DFT results

- GeSi2N4 (I41/amd), C substituting for N, 1 in 16: revPBE+D3(BJ) computed maximum gap around the Fermi energy 2.372 eV, computed HOMO-LUMO energy gap ΔE_HL 0.000 eV
- Cd₂ZnS₂Se (P3m1), neutral selenium vacancy (site 2 of 2), cell size N_atoms = 36: HSE06@PBE (remark: doubtful) computed maximum gap around the Fermi energy 1.904 eV
- K₂PtCl₄ (P4/mmm): DFT (PBEsol) computed maximum gap around the Fermi energy 1.822 eV, computed HOMO-LUMO energy gap ΔE_HL 1.822 eV
- ScSbO₄ (I4̄): r2SCAN+D3(BJ)-ATM computed maximum gap around the Fermi energy 4.349 eV, computed HOMO-LUMO energy gap ΔE_HL 4.349 eV
- InB₅N₆ (Cm), substitutional carbon on the nitrogen site (site 4 of 4), dopant: C, 5.56%: DFT-LDA computed maximum gap around the Fermi energy 1.157 eV, computed HOMO-LUMO energy gap ΔE_HL 0.075 eV
- PdSeO3, sheet: HSE06 hybrid DFT computed maximum gap around the Fermi energy 2.935 eV, computed HOMO-LUMO energy gap ΔE_HL 2.935 eV
- fergusonite YNbO₄ (C2/c): revTPSS computed maximum gap around the Fermi energy 3.736 eV, computed HOMO-LUMO energy gap ΔE_HL 3.736 eV [experiment: optical gap 4.4 eV (luminescence excitation spectrum)]
- GaInN₂ (P3m1), substitutional lead on the indium site, on 1 of 9 sublattice sites: DFT-LDA computed maximum gap around the Fermi energy 0.229 eV, computed HOMO-LUMO energy gap ΔE_HL 0.000 eV [experiment: In0.5Ga0.5N (alloy, wurtzite, P63mc): band gap 1.75 eV (film, 295 K, optical absorption)]
- As₂Se₃, neutral selenium vacancy (site 1 of 2) in a sheet, cell size N_atoms = 30: HSEsol computed maximum gap around the Fermi energy 2.132 eV, computed HOMO-LUMO energy gap ΔE_HL 2.132 eV
- CuInS2 (P63/mmc): HSE06 hybrid DFT computed maximum gap around the Fermi energy 1.950 eV, computed HOMO-LUMO energy gap ΔE_HL 1.950 eV [experiment: CuInS2 (chalcopyrite, I-42d): band gap 1.55 eV (direct)]
- GaAlO3 (R3): DFT (PBE) computed maximum gap around the Fermi energy 3.933 eV, computed HOMO-LUMO energy gap ΔE_HL 3.933 eV [experiment: GaAlO3 (alloy, R-3c): band gap 6.45 eV (film, XPS energy-loss onset)]
- MgCdZnO₃ (Cm), neutral cadmium vacancy (site 1 of 2), cell size N_atoms = 36: DFT (PBE) computed maximum gap around the Fermi energy 0.954 eV, computed HOMO-LUMO energy gap ΔE_HL 0.000 eV
- ScAlN₂ (R3̄m), neutral nitrogen-on-aluminum antisite, cell size N_atoms = 28: DFT (PBEsol) computed maximum gap around the Fermi energy 0.655 eV, computed HOMO-LUMO energy gap ΔE_HL 0.655 eV
- HfZr₂S₆, neutral sulfur vacancy (next to 1 Hf and 2 Zr) in a sheet, cell size N_atoms = 27: HSE06 hybrid DFT computed maximum gap around the Fermi energy 1.947 eV, computed HOMO-LUMO energy gap ΔE_HL 0.237 eV
- PbSi₄Ge₅ (I4̄), neutral lead-on-germanium antisite (next to 4 Si), cell size N_atoms = 30: DFT-LDA computed maximum gap around the Fermi energy 0.381 eV, computed HOMO-LUMO energy gap ΔE_HL 0.381 eV
- Be₄TeO₇ (F4̄3m), neutral tellurium vacancy, cell size N_atoms = 48: HSE06@PBE (remark: doubtful) computed maximum gap around the Fermi energy 2.311 eV, total magnetization of the cell 6 μ_B